First-principles data

Al₈P₇As (Fmm2) by evGW0@r2SCAN → calculated VBM–CBM gap 2.4 eV
C₈H₆N₂O₂Se₄ (P1̄), in the unit cell of C₈H₆N₂O₂S₄ by optB88-vdW → calculated VBM–CBM gap 0.5 eV
La₅Se₄S (I4/mmm) by r2SCAN+D4+SOC → calculated VBM–CBM gap 0.0 eV
LaSeF (P6₃/mmc), biaxially strained by -1% in the (0001) plane by HSE06@PBE → calculated VBM–CBM gap 2.8 eV [expt.: unstrained LaSeF (P63/mmc): band gap 2.81 eV (powder, diffuse reflectance)]
C10H4Cl4N2O2 (C2/c), at 6 GPa by TASK → calculated VBM–CBM gap 2.7 eV
SbOCl (P4/nmm) by GAM → calculated VBM–CBM gap 2.0 eV
Nb₂Mn (I4/mmm) by HSE06 hybrid DFT → calculated VBM–CBM gap 0.0 eV
FeCo₄Pd₂Pt₃ (Pmm2), at 5 GPa by r2SCAN meta-GGA → calculated VBM–CBM gap 0.0 eV
rocksalt InN (Fm3̄m) by HSE06 hybrid DFT → calculated VBM–CBM gap 1.1 eV [expt.: InN (P63mc): band gap 0.7 eV (photoluminescence)]
CoMn (P4/mmm), in the unit cell of IrMn by r2SCAN+SOC → calculated VBM–CBM gap 0.0 eV
Pt₃Cu₂ (R3̄m), at 20 GPa by r2SCAN+SOC → calculated VBM–CBM gap 0.0 eV
Zr₂WTiTe₈ (C2/m), biaxially strained by -4.5% in the (100) plane by MGGAC → calculated VBM–CBM gap 0.0 eV
PbTa₅Ge₆ (Cmmm) by HSE06 hybrid DFT → calculated VBM–CBM gap 0.0 eV
rocksalt YN (Fm3̄m), biaxially strained by -0.8% in the (110) plane by GW (G0W0@r2SCAN) → calculated VBM–CBM gap 0.7 eV [expt.: unstrained YN (Fm-3m): band gap 1.5 eV]
Ti₄RuPt (P4/mmm) by WC → calculated VBM–CBM gap 0.0 eV
Ta₃VMn₄Co₈ (Pm3̄m), biaxially strained by +1% in the (111) plane by PBEsol+DMFT → calculated VBM–CBM gap 0.0 eV